First-principles data

According to r2SCAN+U, tetragonal Sr5BiNi2O10 (space group I4/mmm) has an enthalpy of formation of -2.21 eV/atom. According to r2SCAN+rVV10, rhombohedral Bi2TeI (space group R-3m) has an enthalpy of formation of -0.29 eV/atom. At the r2SCAN level, monoclinic Ba2Sr(BO3)2 (space group C2/m) shows an enthalpy of formation of -3.05 eV/atom. At the r2SCAN+rVV10 level, tetragonal BaGaAlTe4 (space group P4/nbm) shows an enthalpy of formation of -1.00 eV/atom. According to r2SCAN, alpha-CdSO4 (space group Pmn21) has an enthalpy of formation of -1.53 eV/atom. Measurements on CdSO4 (Pmn21) find a formation enthalpy of -933.2 kJ/mol (powder, standard thermochemical table). According to r2SCAN+U, monoclinic Ge2V2O7 (space group C2/c) has an enthalpy of formation of -2.13 eV/atom. According to r2SCAN, rhombohedral Zn3InAlO6 (space group R3m) has an enthalpy of formation of -2.05 eV/atom. At the r2SCAN+U level, FeInAlF6 (space group C2) shows an enthalpy of formation of -2.94 eV/atom. At the r2SCAN+rVV10 level, Tl3ThBr7 (space group Cm) shows an enthalpy of formation of -1.39 eV/atom. At the r2SCAN level, tetragonal ZrMoN (space group P4/nmm) shows an enthalpy of formation of -1.27 eV/atom. At the r2SCAN level, orthorhombic Th(SO4)(OH)2 (space group Pnma) shows an enthalpy of formation of -2.20 eV/atom. At the r2SCAN level, tetragonal CaTi4O9 (space group P4/n) shows an enthalpy of formation of -3.26 eV/atom. At the r2SCAN level, cubic InMo4S8 (space group F-43m) shows an enthalpy of formation of -0.89 eV/atom. At the r2SCAN level, monoclinic Na3BiO4 (space group P2/c) shows an enthalpy of formation of -1.53 eV/atom. In experiments on Na3BiO4 (P2/c), the formation enthalpy is -291 kcal/mol (298 K). At the r2SCAN level, rhombohedral Ag3MoO3F3 (space group R3) shows an enthalpy of formation of -1.57 eV/atom. According to r2SCAN, rhombohedral GaAlF6 (space group R-3) has an enthalpy of formation of -3.38 eV/atom. At the r2SCAN+rVV10 level, orthorhombic K2NiAs2 (space group Cmcm) shows an enthalpy of formation of -0.53 eV/atom. According to r2SCAN, CaCu3Pt4O12 (space group Im-3) has an enthalpy of formation of -0.93 eV/atom. According to r2SCAN, trigonal Ag2CrO2 (space group P-3m1) has an enthalpy of formation of -1.33 eV/atom. According to r2SCAN, Gd2Hf2O7 (space group Fd-3m) has an enthalpy of formation of -3.80 eV/atom. At the r2SCAN+rVV10 level, K2TiS3 (space group C2/c) shows an enthalpy of formation of -1.60 eV/atom. According to r2SCAN, monoclinic GaV3O9 (space group C2/c) has an enthalpy of formation of -2.40 eV/atom. At the r2SCAN+U level, trigonal SrNiTeO6 (space group P312) shows an enthalpy of formation of -1.66 eV/atom. According to r2SCAN+U, tetragonal Ba2V2O5 (space group P4/mmm) has an enthalpy of formation of -2.69 eV/atom. According to r2SCAN+U, trigonal MnScInF6 (space group P312) has an enthalpy of formation of -3.23 eV/atom. According to r2SCAN, tetragonal Ba2CuWO6 (space group I4/mmm) has an enthalpy of formation of -2.50 eV/atom. According to r2SCAN+U, coffinite (USiO4) has an enthalpy of formation of -3.41 eV/atom. In the lab, it shows a formation enthalpy of -1970 kJ/mol (powder, 298 K, oxide melt solution calorimetry). According to r2SCAN, monoclinic Ba3Cu2Al2F16 (space group P21) has an enthalpy of formation of -3.51 eV/atom. At the r2SCAN level, beta-Ag3VO4 shows an enthalpy of formation of -1.23 eV/atom. According to r2SCAN, Nd2Zr2O7 (space group Fd-3m) has an enthalpy of formation of -3.75 eV/atom. As measured, it has a formation enthalpy of -967.24 kcal/mol (298 K). At the r2SCAN+U level, trigonal Ba3MnSb2O6 (space group P-3m1) shows an enthalpy of formation of -2.24 eV/atom. At the r2SCAN level, orthorhombic Na2CuP (space group Cmcm) shows an enthalpy of formation of -0.47 eV/atom.